Compound & Space group & Case & Method & Calculated band gap [eV] & observed \\
\hline
In4AlAsP4 & R3m & - & r²SCANh+SOC & 1.32 & - \\
MgCd3S2Se2 & R3m & at 4.5 GPa & HSE06 & 1.95 & - \\
KRb3Sr4BiAs3 & I4mm & - & optPBE-vdW & 0.77 & - \\
Mg2BeHgZn2Te3S3 & P1 & - & HSE06 & 2.11 & - \\
MgZr$_{2}$Cu & P4mm & - & WC & 0.00 & - \\
MgHfN$_{2}$ & R$\bar{3}$m & - & GGA-PBEsol & 1.22 & - \\
ordered Hg$_{0.4}$Zn$_{0.6}$Se$_{0.2}$Te$_{0.8}$ & R3m & on the lattice of Cd2Zn3SeTe4 & HSE06 & 0.46 & - \\
Fr$_{2}$CsAgF$_{6}$ & Fm$\bar{3}$m & - & r²SCAN & 0.00 & - \\
BaZnOSe & P6$_{3}$mc & - & GW (G0W0 from HSE06) & 3.75 & - \\
ordered InP$_{0.4}$As$_{0.6}$ & Imm2 & - & OFR2 & 0.21 & InP0.4As0.6 (alloy, F-43m): band gap 0.79 eV (film, 77 K, photoluminescence) \\
Ca5B3O9F & Cm & -0.75% uniaxial strain along [010] & HSE06 & 6.06 & - \\
Cd$_{3}$Se$_{2}$Te & C2 & - & HSE06 & 0.69 & - \\